Calculated properties

1. rhombohedral BaCdF$_4$ (R-3m): revPBE+D3(BJ) cell volume per atom 17 A^3/atom
2. cubic manganese gallium nitride (Pm-3m): DFT-PBEsol (remark: doubtful: it includes the strain energy of another functional's geometry) formation enthalpy -0.4 eV atom⁻¹
3. rhombohedral HfWTi$_3$C$_5$ (R3m), -1% equibiaxial strain in (0001): PET-OMat-S (machine-learned potential) strain energy 3.733 meV per atom, average in-plane stress (σ$_{xx}$ + σ$_{yy}$)/2 (tensile > 0) -5.582 GPa
4. rhombohedral yttrium monoaluminate (R32), ε_[0001] = -1%, uniaxial: SCAN cell volume per atom 11 A^3/atom; vs measured: unstrained YAlO3 (P63/mmc): volume 12.34 Å³/atom (diffraction)
5. trigonal Zn$_2$SeTe (P3m1): DFT-r2SCAN formation enthalpy -0.7 eV atom⁻¹
6. hcp copper, +2.4% equibiaxial strain in (11-20): DFT-r2SCAN cell volume per atom 12 A^3/atom; vs measured: unstrained Cu (Fm-3m): volume 11.81 Å³/atom (diffraction)
7. monoclinic In$_2$GaAlN$_4$ (Cm), +2% equibiaxial strain in (001): rSCAN calculated direct band gap 1.060 eV
8. TiSn3O8 (I-42m): DFT-PBEsol crystallographic density D$_x$ 6.693 g/cc, average nearest-neighbour interatomic distance 1.967 Å, cell parameter a 4.978 Å, cell parameter along the c axis 10.65 Å, d$_{avg}$ (Sn site to first-shell neighbours) 2.114 Å
9. cubic perovskite barium ruthenium trioxide (Pm-3m): DFT-PBE bulk modulus K 148 GPa
10. W2SiGeO8 (Pm): SevenNet-l3i5+D3(BJ) (machine-learned potential) (remark: doubtful: it relaxed to a cell whose proportions differ from the given one's by over 8%) G$_{VRH}$ 81.16 GPa, polycrystalline Young's modulus (Hill) 219.1 GPa
11. monoclinic TiSiN$_2$O (Cc), lattice parameters set to GeSiN$_2$O values: HSEsol calculated band gap 4.0 eV
12. α-quartz silicon(IV) oxide (P3$_2$21), (0001) plane strained biaxially by +1%, remaining dimensions unchanged: DFT-PBE (remark: doubtful: the differences between the cells may be largely numerical noise or rounding) electron effective mass 0.54 m_e; vs measured: SiO2 (amorphous): electron mass 0.5 m_e (film, tunnelling effective mass, thermally grown thin oxide, Fowler-Nordheim tunnelling)